Simulation summary

According to r2SCAN meta-GGA, MgLiCuSiSTe3 [P1] has an E_onset (α = 10 μm⁻¹) of 2.239 eV, a spectral reflectance at 589 nm of 27.70 %, a refractive index at 589 nm of 3.199, an extinction coefficient at 589 nm of 0.258, a refractive index at 193 nm of 2.088 and an extinction coefficient at 193 nm of 2.071.

At the rev-vdW-DF2 level, C4H8N3O4As [P1] (1 GPa) shows a calculated minimum direct band gap of 3.389 eV.

At the DFT-LDA level, Ti2PtAl3 [P6_3/mmc] (remark: doubtful: it includes the strain energy of another functional's geometry) shows a formation enthalpy of -0.7 eV/atom.

According to DFT (PBEsol), Sr2Ca2Sn3GeN4 [Pm] has a formation enthalpy of -0.6 eV/atom.

According to DFT (PBEsol), PbGe3 [P-4m2] (ε_biax = +0.5% in the (110) plane) has an average DOS within approximately ±0.2 eV of the Fermi level of 0.123 states/eV per atom, an energy relative to the unstrained structure of 0.321 meV/atom and a mean in-plane stress σ∥ (positive = tensile) of 0.391 GPa.

According to HSE06+D3, beta-KrF2 [P42/mnm] has a lattice parameter a of 4.651 Å, a unit-cell parameter c of 5.851 Å, a calculated density of 3.196 g/cc, an average nearest-neighbour interatomic distance of 1.878 Å, a shortest Kr–X distance (X in the first shell) of 1.878 Å and a first-shell Kr bond distance (max.) of 1.878 Å. As measured, it has a = 4.585, c = 5.827 Å (193 K). As measured, KrF2 (solid) has a density of 3.24 g/cm³ (tetragonal, calculated from lattice constants, X-ray).

At the rVV10 level, 1T-silicon ditelluride shows an average DOS within approximately ±0.2 eV of the Fermi level of 0.525 states/eV per atom and a Fermi velocity averaged over the Fermi surface of 5.035 10⁵ m/s.

According to DFT (PBEsol), Co4PdNi [P-6m2] has a formation enthalpy of 0.1 eV/atom.